Simulation summary

formula, symmetry, method, average volume per atom [Å^3/atom], observed
Sn2Ge3PI, Fdd2, r²SCAN, 27, -
CuScO2, P2/c, HSE06, 12, "CuScO2 (P63/mmc): volume 12.77 Å³/atom (100 K, diffraction)"
Be2Ru, P-62m, r²SCAN, 11, -
D022 Pt3Ta, I4/mmm, r²SCAN, 16, Pt3Ta (Pmmn): volume 15.39 Å³/atom (diffraction)